Computed values

revPBE run on rock-salt terbium mononitride finished: cell volume per atom = 15 Å³ per atom; vs experimental value: volume = 15.01 Å³/atom (diffraction)